Calculated properties

[OFR2] Mg3La3Pt2Ag (P-62m, no. 189) (remark: doubtful: it includes the strain energy of another functional's geometry): heat of formation = -0.7 eV per atom
[HSE06] BaMgIn3 (I-4m2, no. 119), at 1 GPa: DOS within ~0.2 eV of EF = 0.255 states/eV per atom
[PBEsol+SOC] SmCoSn (P4/nmm, no. 129): magnetic moment = 2.2 μB/atom
[B3LYP] Ba2LaRuO6 (R-3, no. 148): max. atomic spin moment ms = 2.133 Bohr magnetons; vs experiment: Ba2LaRuO6 (P-1): ordered moment = 1.96 μB (powder, for Ru, neutron diffraction)
[HSE06] BaCaPb (P4/nmm, no. 129) (remark: without LO-TO splitting): maximum zone-center phonon frequency (no LO-TO splitting) = 189 cm^-1
[r2SCAN] Ti (Cccm): DOS within ~0.2 eV of EF = 1.939 states/eV per atom
[r2SCAN] TiSi2 (titanium disilicide) (Cmmm, no. 65): DOS within ~0.2 eV of EF = 0.309 states/eV per atom
[AM05] Rb2LiNiF6 (Fm-3m), spins alternating (111) planes: DOS within ~0.4 eV of EF = 0.321 states/eV per atom, max. atomic spin moment ms = 0.767 Bohr magnetons